C20H10F2N2O2 (P-1): theory against experiment

Volume: calculated: r2SCAN+rVV10 10.19 Å³/atom | lab: 10.04 Å³/atom (300 K, diffraction); 10.94 Å³/atom (293 K, diffraction)